Relaxed structures from a DFT study of interstitial Ag in Pb2ZrTiO6 (R3m)

They can include metastable forms and reference structures, such as a clean host or a free molecule. Learned potentials proposed many of the starting structures, and made any amorphous part.

A periodic cell (AgO36Pb12Ti6Zr6, charge +4, atomic moments summing to 0.9 μB), relaxed in r2SCAN with forces of up to 0.16 eV/Å left:
61
Lattice="5.7339 -6.621 -4.7477 -2.867 8.2762 -4.7477 5.7339 6.621 4.7477" pbc="T T T"
O 4.397 2.396 -7.405
Ti 2.808 1.581 -6.248
O 2.884 3.261 -5.293
O 5.758 -1.689 -5.206
O 1.394 5.703 -5.196
O 4.357 5.847 -5.197
O 7.212 5.857 -5.231
O 4.242 0.911 -5.107
Pb 5.533 3.006 -5.119
Zr 2.933 4.909 -4.08
Zr 8.448 4.883 -3.875
Zr 5.622 -0.049 -3.843
Pb -0.529 6.848 -3.251
O 8.71 6.728 -2.863
O 7.344 9.118 -2.872
O 7.391 -0.786 -2.833
O 5.925 1.718 -2.819
O 4.362 3.986 -2.817
O 2.846 6.619 -2.773
O 1.6 9.11 -2.804
Pb 5.478 -3.523 -2.688
O 1.436 4.095 -2.745
O 4.344 8.911 -2.663
O 4.34 -0.847 -2.562
Pb 8.364 1.535 -2.569
O 7.147 4.186 -2.567
Pb 2.761 1.838 -2.45
Pb 5.537 6.598 -2.429
Ti 2.854 -1.686 -1.67
Ti 5.659 3.266 -1.579
Ag 1.41 5.777 -1.647
Ti 2.873 8.407 -1.559
Ti 8.531 -1.656 -1.457
Ti -0.151 3.221 -1.522
O 4.322 2.333 -0.56
O 7.159 7.333 -0.613
O 8.729 0.006 -0.506
O 1.413 2.464 -0.473
O 7.175 2.488 -0.458
O 4.242 7.304 -0.451
O 1.406 7.435 -0.525
O 10.055 2.529 -0.415
Pb 8.319 4.779 -0.374
O 5.668 4.854 -0.4
O 2.877 9.857 -0.413
O 4.371 12.358 -0.43
O 2.922 -0.128 -0.331
Pb 11.166 -0.03 -0.256
Pb 5.431 -0.005 -0.227
Pb 5.604 10.176 -0.159
Pb 3.266 4.975 0.182
Zr 2.809 1.722 0.842
Zr 8.483 1.599 0.865
Zr 5.794 6.731 0.868
O 7.295 5.715 1.944
O 4.397 10.751 1.941
O 8.712 3.339 1.989
O 3.039 3.419 1.973
O 4.404 5.706 2.012
O 5.82 8.389 1.984
Pb 5.615 3.472 2.266

A periodic cell (AgO36Pb12Ti6Zr6, charge +6, atomic moments summing to 0.9 μB), relaxed in r2SCAN with forces of up to 0.21 eV/Å left:
61
Lattice="5.7339 -6.621 -4.7477 -2.867 8.2762 -4.7477 5.7339 6.621 4.7477" pbc="T T T"
O 4.246 2.299 -7.603
Ti 2.906 1.594 -6.504
O 5.896 -1.672 -5.37
O 4.352 0.793 -5.269
O 2.824 3.259 -5.281
O 1.626 6.028 -5.264
O 7.294 5.918 -5.244
O 4.556 -4.226 -5.125
O -1.217 5.745 -5.087
Pb 2.854 -1.424 -4.977
O 4.514 5.682 -5.044
Pb 5.524 3.334 -4.908
Ag 1.505 2.413 -4.028
Zr 5.686 -0.034 -3.948
Zr 8.492 4.952 -3.916
Zr 2.85 5.126 -3.934
O 4.226 -1.143 -2.982
O 7.014 3.857 -2.974
O 1.327 4.063 -2.938
O 7.237 8.828 -2.865
O 7.167 -1.052 -2.754
O 4.21 3.8 -2.76
O 1.49 8.889 -2.804
O 4.344 9.031 -2.773
O 0.209 1.62 -2.715
Pb 8.561 1.748 -2.733
Pb -0.197 6.515 -2.666
O 8.7 6.509 -2.635
O 2.985 6.587 -2.565
Pb 5.59 6.845 -2.595
Pb 5.534 -3.18 -2.549
O 5.461 1.469 -2.535
Pb 3.341 1.9 -2.046
Ti 2.829 -1.614 -1.622
Ti -0.085 3.328 -1.55
Ti 8.52 -1.646 -1.504
Ti 5.881 3.386 -1.461
Ti 2.723 8.198 -1.521
Pb 5.138 10.091 -0.816
O 3.088 0.147 -0.744
O 1.747 2.603 -0.63
O 7.305 2.559 -0.574
O 5.817 5 -0.6
O 2.926 9.986 -0.614
O 8.676 -0.027 -0.523
O 7.307 7.388 -0.393
O 4.413 7.665 -0.436
O 4.506 2.507 -0.276
Pb 5.66 0.085 -0.228
Pb 2.683 4.933 -0.17
O 1.572 7.527 -0.241
Zr 8.628 1.645 0.728
Zr 5.64 6.523 0.823
Zr 2.843 1.649 0.992
O 7.219 5.569 1.948
O 4.238 5.718 1.963
O 4.276 10.518 2.002
O 2.993 3.292 2.092
Pb 5.472 3.389 2.134
O 8.743 3.155 2.205
Pb 5.542 6.58 4.359

A periodic cell (AgO36Pb12Ti6Zr6, charge +3), relaxed in r2SCAN with forces of up to 0.12 eV/Å left:
61
Lattice="5.7339 -6.621 -4.7477 -2.867 8.2762 -4.7477 5.7339 6.621 4.7477" pbc="T T T"
O 4.272 2.368 -7.588
Pb 3.338 4.811 -7.014
Ti 2.803 1.704 -6.263
O 4.372 0.854 -5.282
O 7.21 5.765 -5.324
O 5.778 -1.724 -5.179
O 3.017 3.305 -5.212
O 4.432 5.768 -5.191
O 1.555 5.898 -5.243
Pb 5.664 3.452 -4.795
Ag 4.345 -2.494 -4.002
Zr 8.605 5.012 -4.019
Zr 5.781 0.138 -3.915
Zr 2.768 4.953 -3.848
O 4.297 -0.872 -2.829
O 7.268 -0.879 -2.784
O 5.782 1.78 -2.782
O 7.209 4.086 -2.792
O 4.45 4.176 -2.816
O 3.021 6.732 -2.836
O 1.556 9.055 -2.814
O 7.278 9.083 -2.783
O 1.527 -0.749 -2.692
O 1.407 4.136 -2.666
O 8.671 6.643 -2.73
O 4.322 9.091 -2.66
Pb 2.667 1.452 -2.631
Pb 8.453 1.929 -2.552
Pb 5.422 6.621 -2.604
Pb -0.241 6.732 -2.517
Ti 0.05 3.28 -1.733
Ti 2.803 -1.661 -1.49
Ti 8.62 -1.545 -1.506
Ti 5.623 3.288 -1.497
Ti 2.786 8.278 -1.545
Pb 8.105 5.228 -0.818
O 1.414 2.352 -0.553
O 3.079 -0.011 -0.545
O 8.711 -0.015 -0.46
O 7.187 2.52 -0.532
O 5.795 4.998 -0.532
O 1.531 7.358 -0.5
O 4.359 7.486 -0.509
O 2.949 9.88 -0.47
O 10.092 2.485 -0.432
O 4.359 2.579 -0.402
O 7.265 7.482 -0.41
Pb 5.474 9.757 -0.399
O 4.441 12.403 -0.434
Pb 5.542 -0.191 -0.23
Pb 11.375 0.203 -0.078
Pb 2.736 4.979 -0.077
Zr 2.853 1.625 0.777
Zr 8.465 1.606 0.831
Zr 5.663 6.584 0.879
O 2.884 3.325 1.945
O 4.252 5.63 1.913
O 5.774 8.356 1.923
O 8.655 3.393 1.972
O 4.357 10.675 1.971
Pb 5.451 3.293 2.116

A periodic cell (AgO36Pb12Ti6Zr6, charge -1), relaxed in r2SCAN with forces of up to 0.18 eV/Å left:
61
Lattice="5.7339 -6.621 -4.7477 -2.867 8.2762 -4.7477 5.7339 6.621 4.7477" pbc="T T T"
O 3.078 0.112 -7.673
O 4.233 2.532 -7.609
Ti 2.806 1.608 -6.365
O 4.336 5.746 -5.363
O 4.365 0.821 -5.32
O 2.913 3.274 -5.304
O 5.806 -1.706 -5.189
O 1.452 5.905 -5.223
O 7.142 6.09 -5.114
Pb 2.898 -1.538 -4.964
Pb 5.302 3.028 -4.756
Zr 8.585 4.919 -4.005
Zr 5.768 -0.053 -3.882
Zr 2.833 4.986 -3.918
O 1.44 8.718 -3.111
O 3.128 6.731 -2.923
O 7.256 8.987 -2.861
O 7.257 -0.858 -2.836
O 4.23 -0.808 -2.827
O 5.863 1.761 -2.846
O 4.48 4.175 -2.848
O -1.197 4.281 -2.794
O 4.235 9.227 -2.79
Pb 8.509 1.803 -2.671
O 7.275 4.096 -2.709
O 1.486 4.152 -2.737
Pb 5.596 6.522 -2.591
Pb 6.035 -3.385 -2.546
Pb 2.641 1.587 -2.55
Pb -0.082 6.603 -2.548
Ti 2.877 8.31 -1.55
Ti 2.964 -1.669 -1.539
Ti 8.636 -1.557 -1.49
Ti 5.745 3.308 -1.538
Ti -0.018 3.353 -1.543
Ag 1.5 10.576 -1.541
O 4.424 7.364 -0.659
O 2.707 -0.002 -0.633
O 1.435 2.45 -0.605
O 4.337 2.459 -0.579
O 10.055 2.49 -0.593
O 7.295 7.352 -0.556
O 4.36 12.369 -0.616
O 8.439 0.009 -0.478
O 5.745 4.918 -0.495
O 1.554 7.391 -0.528
O 7.123 2.542 -0.417
Pb 5.823 -0.003 -0.135
Pb 2.829 4.982 -0.124
Pb 5.625 9.943 -0.15
O 3.393 9.578 0.047
Zr 2.898 1.616 0.738
Zr 8.688 1.641 0.805
Zr 5.677 6.662 0.793
Pb 6.251 3.544 1.735
O 2.77 3.422 1.795
O 7.264 5.797 1.831
O 5.828 8.425 1.82
O 8.647 3.439 1.862
O 4.225 5.796 1.922
Pb 5.822 6.526 4.588

A periodic cell (AgO36Pb12Ti6Zr6, charge -1), relaxed in r2SCAN with forces of up to 0.19 eV/Å left:
61
Lattice="5.7339 -6.621 -4.7477 -2.867 8.2762 -4.7477 5.7339 6.621 4.7477" pbc="T T T"
O 4.339 2.447 -7.438
Ti 2.871 1.595 -6.392
O 4.268 0.218 -5.575
O 2.488 3.566 -5.502
Pb 6.239 3.501 -5.447
O 6.04 -1.686 -5.284
O 7.265 5.853 -5.329
O 4.421 -4.032 -5.171
O 4.429 5.852 -5.218
O 1.523 6.004 -5.238
Pb 0.201 3.218 -4.93
Ag 4.115 2.353 -4.236
Zr 5.688 0.038 -3.975
Zr 8.709 4.926 -3.923
Zr 2.916 4.968 -3.928
O 8.527 6.724 -2.962
O 7.344 9.088 -2.972
O 4.293 -0.894 -2.869
O 7.343 -0.776 -2.878
O 1.396 4.096 -2.913
O 7.144 4.142 -2.883
O 2.859 6.716 -2.855
O 4.281 9.033 -2.798
O 1.546 9.117 -2.821
Pb 5.565 -3.437 -2.675
O 3.035 -3.298 -2.707
O -1.314 4.172 -2.723
O 5.95 1.656 -2.586
O 4.404 4.242 -2.644
Pb 5.798 6.324 -2.616
Pb 8.382 1.651 -2.543
Pb 0.042 6.527 -2.546
Pb 2.449 1.354 -2.398
Ti 8.522 -1.62 -1.628
Ti 2.952 8.23 -1.566
Ti 2.931 -1.743 -1.538
Ti -0.041 3.321 -1.524
Ti 5.729 3.258 -1.506
O 8.749 0.059 -0.609
O 1.417 7.545 -0.562
O 3.006 0.026 -0.522
O 1.524 2.536 -0.522
O 7.301 2.585 -0.492
O 5.945 5.001 -0.541
O 4.267 7.382 -0.524
O 7.188 7.556 -0.52
O 2.923 9.889 -0.508
O 4.4 12.439 -0.522
O 4.438 2.577 -0.367
Pb 2.735 4.829 -0.26
Pb 11.212 -0.16 -0.237
Pb 5.555 -0.062 -0.178
Pb 8.567 4.961 -0.193
Zr 2.839 1.617 0.838
Zr 8.553 1.612 0.846
Zr 5.676 6.601 0.764
O 2.909 3.395 1.938
O 4.358 5.646 1.916
O 7.289 5.764 1.909
O 5.803 8.338 1.946
Pb 5.671 3.478 2.12

A periodic cell (AgO36Pb12Ti6Zr6, charge +5), relaxed in r2SCAN with forces of up to 0.19 eV/Å left:
61
Lattice="5.7339 -6.621 -4.7477 -2.867 8.2762 -4.7477 5.7339 6.621 4.7477" pbc="T T T"
O 1.601 2.523 -7.598
O 4.397 2.451 -7.401
Ti 2.762 1.604 -6.296
O 4.334 5.791 -5.302
O 7.15 5.76 -5.262
O 5.83 -1.733 -5.161
Pb 5.501 3.006 -5.197
O 2.884 3.216 -5.245
O 1.401 5.648 -5.231
O 4.237 0.866 -5.143
Zr 2.936 4.909 -4.089
Zr 5.596 -0.023 -3.877
Zr 8.44 4.889 -3.883
Pb -0.519 6.819 -3.156
O 7.485 -0.756 -2.94
O 8.678 6.768 -2.918
O 5.955 1.723 -2.829
O 4.356 3.983 -2.815
O 2.836 6.625 -2.781
O 1.61 9.207 -2.767
Pb 5.476 -3.462 -2.68
O 1.453 4.076 -2.726
Pb 8.412 1.577 -2.594
O 4.377 8.926 -2.558
O 4.38 -0.848 -2.538
Pb 2.817 1.875 -2.526
O 7.122 4.283 -2.479
Pb 5.52 6.574 -2.435
Ti 2.854 -1.698 -1.62
Ti 5.66 3.237 -1.594
Ag 1.483 5.725 -1.6
Ti 2.824 8.435 -1.574
Ti -0.144 3.209 -1.534
Ti 8.583 -1.649 -1.403
O 7.111 7.313 -0.66
O 4.317 2.227 -0.639
O 8.679 -0.03 -0.45
O 1.382 2.386 -0.528
O 1.4 7.419 -0.547
O 7.142 2.531 -0.409
O 10.028 2.533 -0.427
Pb 8.481 4.722 -0.433
O 4.155 7.17 -0.388
O 4.363 12.337 -0.421
O 2.941 -0.171 -0.292
Pb 5.403 -0.004 -0.28
O 5.417 4.773 -0.283
O 2.875 9.79 -0.315
Pb 11.217 0.005 -0.244
Pb 5.588 10.173 -0.183
Pb 3.316 5.199 0.328
Zr 2.786 1.711 0.77
Zr 8.469 1.604 0.889
Zr 5.899 6.727 0.913
O 3.091 3.536 1.755
O 5.765 8.423 1.925
O 8.706 3.353 1.98
O 7.315 5.728 1.969
O 4.348 10.793 2.023
O 4.45 5.786 2.113
Pb 5.651 3.455 2.167

A periodic cell (AgO36Pb12Ti6Zr6, charge +6, atomic moments summing to 0.9 μB), relaxed in r2SCAN with forces of up to 0.17 eV/Å left:
61
Lattice="5.7339 -6.621 -4.7477 -2.867 8.2762 -4.7477 5.7339 6.621 4.7477" pbc="T T T"
O 1.613 2.531 -7.595
O 4.427 2.382 -7.412
Ti 2.743 1.603 -6.287
O 7.131 5.742 -5.259
O 4.317 5.803 -5.32
O 5.861 -1.732 -5.153
O 4.23 0.832 -5.159
Pb 5.503 2.985 -5.196
O 2.909 3.205 -5.247
O 1.396 5.622 -5.238
Zr 2.939 4.906 -4.09
Zr 5.594 -0.02 -3.884
Zr 8.408 4.876 -3.893
Pb -0.602 6.796 -3.203
O 7.5 -0.737 -2.955
O 8.67 6.766 -2.922
O 5.955 1.731 -2.845
O 4.355 3.989 -2.806
O 2.805 6.647 -2.809
O 1.625 9.252 -2.754
Pb 5.482 -3.461 -2.676
O 1.461 4.08 -2.725
O -1.344 4.265 -2.713
Pb 8.404 1.587 -2.59
O 4.394 -0.843 -2.516
Pb 2.822 1.888 -2.536
O 7.122 4.286 -2.462
O 4.389 8.924 -2.545
Pb 5.503 6.563 -2.43
Ti 2.872 -1.715 -1.638
Ti 5.654 3.228 -1.584
Ag 1.457 5.749 -1.635
Ti 2.821 8.446 -1.581
Ti -0.118 3.213 -1.517
Ti 8.585 -1.646 -1.399
O 7.096 7.304 -0.665
O 4.31 2.192 -0.649
O 1.382 7.431 -0.572
O 1.389 2.367 -0.529
O 8.675 -0.029 -0.449
O 7.134 2.521 -0.407
O 10.032 2.542 -0.435
Pb 8.486 4.729 -0.439
O 4.14 7.149 -0.391
O 4.358 12.353 -0.411
Pb 5.43 -0.024 -0.275
Pb 11.212 0.028 -0.26
O 5.395 4.751 -0.261
O 2.894 9.779 -0.288
O 2.965 -0.222 -0.222
Pb 5.592 10.169 -0.173
Pb 3.316 5.218 0.343
Zr 2.812 1.715 0.776
Zr 8.468 1.601 0.889
Zr 5.902 6.732 0.928
O 3.083 3.543 1.741
O 5.75 8.446 1.914
O 8.701 3.361 1.974
O 7.331 5.756 1.987
O 4.46 5.789 2.13
Pb 5.654 3.462 2.156

A periodic cell (AgO78Pb26Ti13Zr13, charge +1), relaxed in r2SCAN:
131
Lattice="11.4679 -3.3105 4.7477 8.6009 1.6552 -9.4954 2.867 8.2762 9.4954" pbc="T T T"
O 9.973 2.418 -7.594
Ti 8.631 1.668 -6.255
O 7.198 0.789 -5.315
O 10.046 0.807 -5.311
O 12.895 0.831 -5.332
O 15.762 0.771 -5.345
O 8.647 3.28 -5.302
Pb 11.503 3.261 -4.814
Zr 11.475 -0.008 -3.878
Zr 17.215 -0.019 -3.886
Zr 8.66 4.952 -3.881
O 12.98 -0.923 -2.889
O 15.692 -0.943 -2.91
O 11.505 1.72 -2.861
O 17.133 1.748 -2.913
O 5.688 1.761 -2.855
O 7.136 4.03 -2.89
O 10.123 3.976 -2.92
O 12.825 4.069 -2.875
O 18.727 -0.871 -2.841
Pb 14.286 1.68 -2.503
Pb 8.685 1.771 -2.481
Pb 11.383 6.75 -2.475
Ti 17.132 3.285 -1.619
Ti 14.394 -1.647 -1.511
Ti 5.757 3.251 -1.512
Ti 11.487 3.35 -1.516
O 18.588 2.314 -0.656
O 17.045 5.011 -0.662
O 2.894 0.022 -0.584
O 8.63 0.005 -0.557
O 14.351 0.005 -0.61
O 4.293 2.494 -0.585
O 7.163 2.483 -0.562
O 10.021 2.499 -0.599
O 12.889 2.501 -0.563
O 15.753 2.487 -0.607
O 11.382 4.987 -0.601
O 12.951 7.443 -0.547
O 10.13 7.557 -0.531
Pb 5.711 0.019 -0.051
Pb 17.261 0.09 -0.067
Pb 8.666 4.997 -0.087
Pb 14.439 4.999 -0.072
Pb 11.457 -0.011 -0.048
Zr 14.283 1.625 0.814
Ag 18.64 4.133 0.755
Zr 2.851 1.642 0.862
Zr 8.621 1.654 0.867
Zr 11.506 6.617 0.864
O 15.882 0.848 1.847
O 9.929 5.788 1.846
O 15.669 5.787 1.841
O 11.439 -1.553 1.876
O 12.833 0.738 1.851
O 4.377 0.807 1.876
O 7.074 0.83 1.884
O 10.157 0.817 1.856
O 2.856 3.429 1.858
O 8.631 3.409 1.866
O 14.418 3.372 1.876
O 7.233 5.696 1.907
O 12.975 5.676 1.875
O 11.474 8.361 1.887
O 20.272 3.264 2.103
O 18.713 5.97 2.096
Pb 8.642 -1.784 2.273
Pb 14.366 -1.669 2.309
Pb 5.83 3.224 2.28
Pb 11.421 3.298 2.255
Pb 8.707 8.27 2.283
Pb 14.371 8.329 2.291
Pb 16.772 3.088 2.395
Ti 5.759 -0.014 3.241
Ti 11.466 -0.019 3.243
Ti 8.59 4.977 3.23
Ti 14.285 5.004 3.236
Ti 20.088 4.96 3.263
O 11.486 1.665 4.136
O 10.056 4.146 4.126
O 10.034 -0.784 4.196
O 12.909 -0.81 4.173
O 5.749 1.641 4.179
O 17.158 1.64 4.189
O 4.317 4.129 4.174
O 7.195 4.098 4.178
O 12.905 4.133 4.169
O 15.752 4.149 4.2
O 8.595 6.61 4.188
O 14.322 6.618 4.171
O 20.221 6.634 4.209
O 18.723 4.179 4.297
Pb 8.586 1.626 4.638
Pb 14.313 1.64 4.72
Pb 17.241 6.568 4.66
Pb 22.881 6.569 4.688
Pb 5.818 6.651 4.712
Pb 11.469 6.671 4.694
Zr 11.438 3.308 5.527
Zr 5.727 3.335 5.618
Zr 17.249 3.275 5.625
Zr 8.62 8.309 5.61
O 7.223 2.375 6.581
O 9.932 2.41 6.585
O 15.645 2.467 6.61
O 17.122 5.027 6.634
O 5.802 5.065 6.634
O 4.406 7.387 6.626
O 7.096 7.423 6.607
O 10.119 7.376 6.62
O 12.803 7.383 6.606
O 12.901 2.431 6.663
O 11.431 4.994 6.679
Pb 14.62 5.035 6.945
Pb 11.495 0.018 7.034
Pb 8.635 5.02 7.033
Ti 14.405 1.598 7.961
Ti 5.751 6.616 7.997
Ti 11.461 6.702 7.967
Pb 11.97 3.613 8.717
O 12.919 0.815 8.917
O 14.309 3.313 8.9
O 10.039 5.812 8.925
O 12.889 5.776 8.92
O 15.789 5.802 8.924
O 18.645 5.768 8.917
O 7.2 5.857 8.93
Zr 8.619 5.022 10.376
Zr 14.378 4.974 10.38
O 8.56 6.775 11.337
O 12.866 4.077 11.37

A periodic cell (AgO78Pb26Ti13Zr13, charge +3), relaxed in r2SCAN:
131
Lattice="11.4679 -3.3105 4.7477 8.6009 1.6552 -9.4954 2.867 8.2762 9.4954" pbc="T T T"
O 9.986 2.432 -7.618
Ti 8.648 1.64 -6.265
O 7.19 0.838 -5.327
O 10.06 0.84 -5.308
O 12.933 0.857 -5.305
O 15.809 0.865 -5.302
O 8.564 3.327 -5.337
Pb 11.601 3.303 -4.814
Zr 11.537 0.015 -3.861
Zr 17.256 0.013 -3.875
Zr 8.721 4.926 -3.889
O 13.014 -0.902 -2.878
O 15.716 -0.897 -2.903
O 18.744 -0.901 -2.878
O 5.684 1.808 -2.913
O 11.467 1.756 -2.865
O 17.231 1.756 -2.857
O 7.109 4.092 -2.909
O 10.161 4.058 -2.859
O 12.851 4.087 -2.883
Pb 14.445 1.744 -2.561
Pb 8.81 1.613 -2.481
Pb 11.571 6.678 -2.46
Ti 5.842 3.186 -1.563
Ti 17.219 3.333 -1.556
Ti 14.373 -1.668 -1.538
Ti 11.492 3.361 -1.512
O 2.856 0.005 -0.56
O 14.362 -0.033 -0.584
O 4.367 2.416 -0.585
O 7.192 2.469 -0.572
O 10.075 2.473 -0.569
O 12.922 2.508 -0.596
O 15.783 2.474 -0.607
O 11.445 4.985 -0.579
O 12.954 7.421 -0.569
O 10.107 7.489 -0.569
O 8.652 0.017 -0.549
O 18.619 2.5 -0.52
O 17.173 4.948 -0.513
Pb 11.417 -0.014 -0.075
Pb 5.824 0.061 -0.053
Pb 17.381 0.094 -0.129
Pb 8.678 5.044 -0.071
Pb 14.506 5.073 -0.12
Pb 0.059 0.017 -0.039
Zr 14.245 1.592 0.671
Zr 2.928 1.637 0.87
Zr 8.651 1.696 0.879
Zr 11.514 6.636 0.864
Pb 17.813 3.651 1.665
O 12.813 0.791 1.838
O 15.689 5.792 1.848
O 11.483 -1.538 1.886
O 4.384 0.74 1.901
O 7.085 0.844 1.87
O 10.129 0.784 1.904
O 15.801 0.813 1.907
O 14.359 3.343 1.898
O 2.831 3.391 1.921
O 8.608 3.441 1.862
O 20.116 3.414 1.857
O 7.249 5.734 1.866
O 12.998 5.668 1.863
O 9.957 5.78 1.855
O 18.749 5.765 1.858
O 11.519 8.372 1.887
Pb 8.66 -1.639 2.292
Pb 14.388 -1.62 2.318
Pb 11.503 3.333 2.31
Pb 5.837 3.35 2.285
Pb 8.66 8.311 2.276
Pb 14.416 8.42 2.293
Ag 15.771 2.473 3.035
Ti 11.47 0.003 3.217
Ti 8.629 4.994 3.225
Ti 14.267 5.1 3.208
Ti 5.797 0.031 3.251
Ti 20.152 5.006 3.276
O 10.067 -0.817 4.176
O 12.942 -0.777 4.188
O 17.188 1.619 4.186
O 5.742 1.677 4.184
O 11.51 1.666 4.199
O 4.314 4.144 4.204
O 7.184 4.146 4.161
O 10.038 4.129 4.152
O 15.745 4.132 4.177
O 12.888 4.191 4.168
O 18.722 4.167 4.189
O 8.617 6.624 4.189
O 14.346 6.633 4.193
O 20.106 6.662 4.155
Pb 8.639 1.68 4.675
Pb 17.293 6.641 4.675
Pb 5.833 6.659 4.684
Pb 11.489 6.705 4.716
Pb 13.944 1.484 4.86
Zr 17.237 3.316 5.611
Zr 5.775 3.35 5.618
Zr 11.435 3.392 5.625
Zr 8.628 8.306 5.596
O 7.237 2.388 6.627
O 9.918 2.484 6.615
O 5.769 5.075 6.641
O 11.442 5.113 6.641
O 17.183 5.063 6.581
O 4.417 7.388 6.635
O 7.12 7.412 6.63
O 10.124 7.441 6.632
O 12.827 7.453 6.631
O 12.913 2.45 6.678
O 15.689 2.475 6.676
Pb 14.447 4.958 7.018
Pb 8.665 5.076 7.039
Pb 11.534 0.001 7.083
Ti 14.425 1.668 8.006
Ti 5.764 6.647 7.984
Ti 11.502 6.647 7.999
O 12.917 0.836 8.929
O 18.639 5.739 8.884
O 7.183 5.787 8.927
O 12.905 5.786 8.936
O 15.791 5.762 8.897
O 10.028 5.85 8.915
O 14.284 3.313 8.955
Pb 11.775 3.399 9.31
Zr 14.412 4.997 10.379
Zr 8.628 5.067 10.362
O 12.865 4.109 11.354
O 8.654 6.757 11.402

A periodic cell (AgO78Pb26Ti13Zr13, charge -1), relaxed in r2SCAN:
131
Lattice="11.4679 -3.3105 4.7477 8.6009 1.6552 -9.4954 2.867 8.2762 9.4954" pbc="T T T"
O 9.972 2.443 -7.546
Ti 8.622 1.658 -6.264
O 7.146 0.841 -5.289
O 10.024 0.872 -5.262
O 12.876 0.86 -5.306
O 8.509 3.321 -5.347
O 15.764 0.983 -5.221
Pb 11.485 3.28 -4.803
Zr 11.494 -0.033 -3.867
Zr 17.188 -0.031 -3.85
Zr 8.58 4.931 -3.876
O 18.698 -0.957 -2.902
O 11.531 1.745 -2.861
O 7.097 3.897 -2.945
O 10.085 4 -2.893
O 12.834 4.101 -2.877
O 12.949 -0.844 -2.775
O 15.64 -0.807 -2.79
O 5.695 1.681 -2.833
O 17.31 1.743 -2.838
Pb 8.583 1.739 -2.471
Pb 14.295 1.499 -2.448
Pb 11.958 6.357 -2.378
Ti 14.32 -1.695 -1.475
Ti 11.481 3.231 -1.5
Ti 5.738 3.3 -1.502
Ti 17.164 3.266 -1.513
O 2.88 0.028 -0.589
O 8.556 -0.002 -0.551
O 15.774 2.446 -0.581
O 7.183 2.461 -0.574
O 10.037 2.451 -0.576
O 12.905 2.482 -0.551
O 17.179 4.957 -0.573
O 14.277 -0.014 -0.506
O 4.343 2.491 -0.518
O 18.658 2.537 -0.531
O 11.425 4.934 -0.548
O 12.927 7.477 -0.539
O 9.957 7.53 -0.422
Pb 8.702 5.058 -0.18
Pb 17.217 -0.107 -0.053
Pb 11.571 -0.056 -0.047
Pb 5.756 0.106 -0.033
Pb 14.399 4.961 0.021
Zr 2.847 1.656 0.887
Zr 8.632 1.673 0.891
Zr 14.38 1.66 0.894
Zr 11.482 6.644 0.896
O 11.675 -1.496 1.826
O 4.356 0.727 1.848
O 18.752 5.724 1.816
O 10.113 0.721 1.88
O 15.855 0.731 1.896
O 7.036 0.869 1.875
O 12.828 0.878 1.913
O 2.922 3.398 1.88
O 8.653 3.389 1.915
O 14.34 3.432 1.863
O 12.999 5.733 1.858
O 7.29 5.751 1.873
O 9.978 5.763 1.904
O 15.7 5.778 1.913
O 11.483 8.33 1.981
Pb 8.649 -1.675 2.308
Pb 14.278 -1.613 2.261
O 19.732 3.04 2.308
Pb 5.796 3.305 2.255
Pb 11.534 3.308 2.253
Pb 17.373 3.36 2.286
Pb 8.705 8.226 2.292
Pb 14.33 8.322 2.334
Ti 11.483 -0.012 3.227
Ti 8.638 4.947 3.218
Ti 20.137 5.012 3.179
Ti 5.749 -0.008 3.257
Ti 14.368 4.969 3.264
O 5.655 1.689 4.139
O 17.281 1.666 4.134
O 12.896 4.114 4.13
O 10.073 -0.872 4.185
O 12.929 -0.816 4.178
O 11.43 1.645 4.164
O 7.201 4.111 4.17
O 15.698 4.121 4.248
O 4.354 4.181 4.188
O 10.068 4.164 4.19
O 18.505 4.306 4.222
O 8.644 6.607 4.175
O 14.272 6.631 4.192
O 19.776 6.696 4.257
Pb 8.694 1.594 4.692
Pb 14.414 1.668 4.676
Pb 17.367 6.509 4.653
Pb 5.634 6.593 4.661
Pb 11.457 6.604 4.693
Zr 5.822 3.236 5.564
Zr 11.509 3.299 5.55
Zr 17.265 3.311 5.607
Zr 8.592 8.255 5.608
O 7.301 2.375 6.596
O 10.022 2.417 6.636
O 13.026 2.426 6.598
O 15.736 2.361 6.561
O 5.758 5.003 6.638
O 11.548 5.024 6.639
O 7.126 7.303 6.649
O 10.108 7.327 6.617
O 4.412 7.394 6.607
O 17.153 5.054 6.678
O 12.806 7.418 6.663
Pb 14.401 4.951 7.049
Pb 8.469 5.108 6.995
Pb 11.434 0.034 7.061
Ti 14.401 1.616 7.931
Ti 5.771 6.687 8.003
Ti 11.504 6.711 7.973
O 14.521 3.338 8.819
Pb 11.051 3.595 8.788
O 12.957 0.758 8.906
O 7.169 5.809 8.95
O 10.025 5.766 8.895
O 12.866 5.783 8.997
O 15.741 5.804 8.964
O 18.608 5.777 8.976
Zr 14.268 4.919 10.403
Zr 8.611 5.008 10.398
Ag 12.811 2.534 10.525
O 8.64 6.719 11.437
O 12.951 4.769 11.993
Pb 14.283 4.957 14.077
